Calculated properties

Crystal & Symmetry & Case & Theory & Remark & Result & experimental value \\
\hline
Ti3CrMo2N6 & P-6 & +0.75% biaxial strain in the (0001) plane & DFT (PBEsol) & - & lattice parameter along the a axis 5.037 Å; cell length c 5.512 Å; crystal density 6.464 g/cm³; avg. NN distance r_NN 1.996 Å; distance from chromium to the closest atom in its first coordination shell 2.045 Å; maximum first-shell Cr–neighbour separation r_max 2.045 Å & - \\
TaMoIrCo5 & Amm2 & - & SevenNet-0 (machine-learned potential) & without LO-TO splitting & highest Γ-point phonon frequency 241 cm⁻¹ & - \\
Cd5HgTe6 & C2/m & - & PW91 & doubtful: it includes the strain energy of another functional's geometry & ΔH_f -0.3 eV per atom & - \\
Cr2CGe MAX phase & No. 194 & - & DFT (PBEsol) & - & magnetization M 0.0 μB/atom & - \\
monoclinic InCuI4 & No. 10 & - & DFT-LDA & - & average volume per atom 31 A^3/atom & - \\
tetragonal ZrAl2PbO6 & No. 123 & - & DFT (PBEsol) & - & effective mass of electrons 0.68 mₑ & - \\
tetragonal ordered InP0.5As0.5 & No. 115 & uniaxial [100] strain of +3%, laterally clamped & LAK & - & theoretical minimum direct band gap 0.588 eV & - \\
Cu2InGaO4 & P-3m1 & - & DFT (PBE) & - & C33 368.4 GPa; C44 23.11 GPa; Poisson's ratio (Voigt–Reuss–Hill average) 0.356; isotropic aggregate V_P 5.533 km/s; isotropic aggregate V_S 2.619 km/s; Debye temperature from elastic wave velocities 374.5 K & - \\
trigonal ZnSnO2 & No. 156 & - & DFT (PBE) & - & crystal density 5.449 g/cm³; avg. NN distance r_NN 2.095 Å; lattice parameter along the a axis 3.380 Å; cell length c 13.31 Å; mean Sn-site bond distance (CN = 4) 2.453 Å & - \\
titanium dioxide-II & - & uniaxial [001] strain of -1% & DFT (PBEsol) & - & theoretical energy band gap 2.7 eV & TiO2 (Pbcn): band gap = 3.18 eV (powder, nanostructure, valence-loss EELS and UV-VIS diffuse reflectance) \\
w-boron nitride & No. 186 & uniaxial [0001] strain of +2%, laterally clamped & GW (G₀W₀@LDA) & - & theoretical minimum direct band gap 9.953 eV & BN (hexagonal (h-BN), P63/mmc): smallest direct gap = 6.45 eV (film, doped, 300 K, photocurrent excitation spectroscopy) \\
chalcopyrite CuGaSe2 & I-42d & - & r2SCAN meta-GGA & doubtful: it includes the strain energy of another functional's geometry & ΔH_f -0.6 eV per atom & formation enthalpy = -316.6 kJ/mol \\
PbFCl-type SrFBr & - & uniaxial [110] strain of -3% & PBE+D3(BJ) & - & theoretical minimum direct band gap 5.023 eV & - \\
trigonal ordered Ga0.5Al0.5Sb & No. 156 & - & DFT (PBEsol) & - & C33 113.0 GPa; C44 23.27 GPa; Poisson's ratio (Voigt–Reuss–Hill average) 0.265; H_V (empirical estimate) 4.450 GPa; isotropic aggregate V_P 4.334 km/s; isotropic aggregate V_S 2.449 km/s & Ga0.5Al0.5Sb (alloy, F-43m): Knoop hardness = 335 kgf/mm² (polycrystal) \\
cubic indium(I) iodide & No. 216 & - & r2SCAN meta-GGA & - & total-energy difference E − E_Cmcm 192.4 meV per atom & - \\
Cs2CuF4 & I4/mmm & on the lattice of Cs2AgF4 & DFT (PBE) & doubtful: the cells may be in different spin or electronic states, so their differences needn't come from the stated change & mean density of states in a window of roughly ±0.2 eV centred on E_F 0.149 states/eV per atom & - \\
monoclinic Pd3PtGe2Sn2 & No. 6 & - & DFT (PBEsol) & - & theoretical energy band gap 0.0 eV & - \\
Ge5S3Se7 & Cm & - & rev-vdW-DF2 & - & mean density of states in a window of roughly ±0.4 eV centred on E_F 0.273 states/eV per atom & - \\
hexagonal Co3Mn3AsP2 & No. 189 & [1-100]–[11-20] shear strain: +2.25% & PW91 & doubtful: it includes the strain energy of another functional's geometry & strain energy 1.593 meV per atom & - \\
monoclinic In2SiGeO7 & No. 8 & uniaxial [001] strain of -1.6% & DFT (PBEsol) & - & theoretical minimum direct band gap 2.471 eV & - \\
Sn2HfSiO8 & Cmm2 & - & MACE-MPA-0 (machine-learned potential) & - & frequency of the lowest Γ-point optical mode (negative values denote imaginary frequencies) 107.4 cm⁻¹ & - \\
tetragonal AlCuCs2Br6 & No. 123 & - & DFT (PBE) & - & mean density of states in a window of roughly ±0.2 eV centred on E_F 0.118 states/eV per atom & - \\
AgAl & P-6m2 & - & PET-MAD-S 1.6 (machine-learned potential) & without LO-TO splitting & highest Γ-point phonon frequency 236 cm⁻¹ & - \\
SnTaTe4 & - & 2D form, biaxial in-plane strain ε = +2% & DFT (PBEsol) & without LO-TO splitting & highest Γ-point phonon frequency 173 cm⁻¹ & - \\